pseudomorphic double layer of rhenium on the (0001) surface of ruthenium by PBEsol (remark: the added element's arrangement is assumed) -> WF 5.26 eV
Ir(111) with Ta in a quarter of its top layer by RPBE (remark: the added element's arrangement is assumed) -> WF 5.11 eV
dinickel silicide(1 1 0) surface (#62), outer planes as cut: Ni/Ni/Si/Si at depths of 0.0/0.4/0.5/0.7 Å, axes: 5.0 × 3.7 × 7.0 Å by RPBE//rev-vdW-DF2 (remark: not checked against measurements) -> WF 4.64 eV [experiment: Ni2Si (Pnma): work function = 4.94 eV]
bare TiN (100) substrate by r2SCAN on r2SCAN+rVV10 geometries -> WF 2.71 eV
iridium monosilicide(1 0 1) surface (#62), outer planes as cut: Si/Ir2/Ir2/Si at depths of 0.0/0.2/1.9/2.1 Å, axes: 5.6 × 3.3 × 6.3 Å by RPBE//rev-vdW-DF2 (remark: not checked against measurements) -> WF 4.73 eV [experiment: IrSi (Pnma): work function = 5.08 eV (photoemission in UHV)]
pseudomorphic Pt overlayer on W(110) at 1 ML coverage by PBEsol (remark: the added element's arrangement is assumed) -> WF 4.96 eV
Cu(111) with 25% of its top-layer atoms replaced by Ta by RPBE (remark: the added element's arrangement is assumed) -> WF 4.31 eV
Al (Fm-3m), (301) surface, unreconstructed, vicinal to (100) by r2SCAN+rVV10 on rescaled PBEsol geometries (remark: not checked against measurements) -> WF 4.33 eV [experiment: Al (Fm-3m): work function = 4.1 eV (metal in Al-SiO2-Si contact)]
tantalum disilicide(10-11) surface (#181), outer planes as cut: Si/TaSi/Ta/TaSi at depths of 0.0/0.5/1.1/1.7 Å by r2SCAN+rVV10//rev-vdW-DF2 (remark: not checked against measurements) -> WF 4.64 eV [experiment: TaSi2 (P6222): work function = 4.71 eV (298 K)]
Rh2Si(1 0 2) surface (#62), outer planes as cut: Si/Si2/Si/Rh at depths of 0.0/0.2/0.4/0.6 Å, axes: 5.5 × 3.9 × 7.4 Å by RPBE//rev-vdW-DF2 (remark: not checked against measurements) -> WF 4.46 eV
HfSi (Pnma), (101) surface, outer planes as cut: Hf/HfSi/Si/Si at depths of 0.0/1.1/1.5/2.3 Å, axes: 6.9 × 3.8 × 5.2 Å by rev-vdW-DF2 (remark: not checked against measurements) -> WF 3.54 eV
CuAl (C2/m), (100) surface, outer planes as cut: Cu/Al/Al/Cu at depths of 0.0/0.9/1.2/1.3 Å, axes: 12.1 × 4.1 × 6.9 Å by rev-vdW-DF2 (remark: not checked against measurements) -> WF 4.41 eV
vanadium disilicide(11-20) surface (#180), outer planes as cut: V2Si2/Si2/VSi2/V2Si4 at depths of 0.0/0.1/1.2/2.3 Å by RPBE//rev-vdW-DF2 (remark: not checked against measurements) -> WF 4.14 eV [experiment: VSi2 (P6222): work function = 3.2 eV (298 K)]
copper dialuminide(1 1 2) surface (#140), outer planes as cut: Al/Al2Cu2/Al/Al at depths of 0.0/0.7/1.3/2.1 Å, axes: 6.0 × 6.0 × 4.9 Å by RPBE//rev-vdW-DF2 (remark: not checked against measurements) -> WF 4.18 eV
Rh(111) with 25% of its top-layer atoms replaced by In by PBEsol (remark: the added element's arrangement is assumed) -> WF 4.84 eV
Au(111) under 1.5% of biaxial compression by RPBE -> WF 4.95 eV
cobalt disilicide(1 5 3) surface, CaF₂ structure, non-reconstructed, cut off-axis from (111), complete Si–Co–Si sandwich atop each terrace, step-edge termination with the third lowest PBEsol energy midway between the Si-rich and Co-rich limits, fewest neighbors on Co (4), 1 fewer Si per edge repeat than bulk and terraces account for by PBEsol (remark: not checked against measurements) -> WF 4.49 eV
zirconium disilicide(1 3 0) surface (#63), outer planes as cut: Si/Zr/Si/Si at depths of 0.0/0.2/0.3/1.2 Å, axes: 3.7 × 14.8 × 3.7 Å by optB88-vdW//rev-vdW-DF2 (remark: not checked against measurements) -> WF 4.42 eV [experiment: ZrSi2 (Cmcm): work function = 3.95 eV]
pentatitanium trisilicide(10-10) surface (#193), outer planes as cut: Ti2/Ti2Si2/Ti2/Ti2 at depths of 0.0/1.6/3.2/3.8 Å by RPBE//rev-vdW-DF2 (remark: not checked against measurements) -> WF 3.74 eV [experiment: Ti5Si3 (P63/mcm): work function = 3.71 eV]
Mo(110) with Ag in a quarter of its top layer by PBEsol (remark: the added element's arrangement is assumed) -> WF 4.72 eV
scandium monosilicide(2 0 1) surface (#63), axes: 4.0 × 9.9 × 3.7 Å by RPBE//rev-vdW-DF2 (remark: not checked against measurements) -> WF 3.52 eV
pseudomorphic Nb overlayer on Ta(110) at 1 ML coverage by r2SCAN+rVV10 (remark: the added element's arrangement is assumed) -> WF 4.71 eV
nickel disilicide(3 3 1) surface, fluorite structure, unreconstructed, terrace ending in a whole Si-Ni-Si layer, vicinal to (111), third lowest-energy edge termination in PBEsol at midway chemical potentials, whose least coordinated atom is Si with 4 neighbours, with 1 more Si atom per period than the crystal and its terraces would have by RPBE on rescaled PBEsol geometries (remark: not checked against measurements) -> WF 4.79 eV
vanadium trialuminide(2 1 1) surface (#139), outer planes as cut: Al/Al/V/Al at depths of 0.0/0.4/0.8/1.2 Å, axes: 3.8 × 3.8 × 8.3 Å by r2SCAN+rVV10//rev-vdW-DF2 (remark: not checked against measurements) -> WF 4.59 eV
rhodium monosilicide(0 1 1) surface (#62), outer planes as cut: Rh2/Si2/Si2/Rh2 at depths of 0.0/0.7/1.8/2.5 Å, axes: 5.6 × 3.1 × 6.4 Å by r2SCAN+rVV10//rev-vdW-DF2 (remark: not checked against measurements) -> WF 4.47 eV
cobalt monosilicide(2 0 1) surface (#198), outer planes as cut: Si/Co/Co/Co at depths of 0.0/0.2/0.3/0.8 Å by optB88-vdW//rev-vdW-DF2 (remark: not checked against measurements) -> WF 4.91 eV [experiment: CoSi (P213): work function = 4.87 eV (polycrystal)]
bare C54-TiSi2(001), in the lower form that is left once adsorbed atomic Cl is removed by r2SCAN+rVV10 (remark: the clean slab may have lower forms; the thin slab distorts; the surface is metastable, as it has a lower form) -> WF 4.21 eV
cobalt metal (#194), (0001) cleavage with H occupying interstitial sites on the fracture plane, 9.56 H atoms/nm² (1 per 2 primitive surface cells), charge-neutral supercell, cleaved between atomic layers 1.98 Å apart, H on the relaxed cleavage surface by PBEsol -> WF (of the face with H) 5.03 eV
platinum dialuminide(3 1 0) surface (#225) by r2SCAN+rVV10//rev-vdW-DF2 (remark: not checked against measurements) -> WF 4.34 eV
RuSi (Pm-3m), (100) surface, outer planes as cut: Si/Ru/Si/Ru at depths of 0.0/1.5/2.9/4.4 Å by optB88-vdW//rev-vdW-DF2 (remark: not checked against measurements) -> WF 5.50 eV
diplatinum silicide(2 1 3) surface (#139), outer planes as cut: Si/Pt/Pt/Si at depths of 0.0/0.3/1.0/1.3 Å, axes: 4.0 × 4.0 × 6.0 Å by RPBE//rev-vdW-DF2 (remark: not checked against measurements) -> WF 4.90 eV [experiment: Pt2Si (I4/mmm): work function = 5.17 eV (photoemission in ultrahigh vacuum)]
WSi2 (I4/mmm), (102) surface, outer planes as cut: W/Si/Si/W at depths of 0.0/0.4/0.8/1.2 Å, axes: 3.2 × 3.2 × 7.9 Å by optB88-vdW//rev-vdW-DF2 (remark: not checked against measurements) -> WF 4.42 eV [experiment: WSi2 (I4/mmm): work function = 4.62 eV]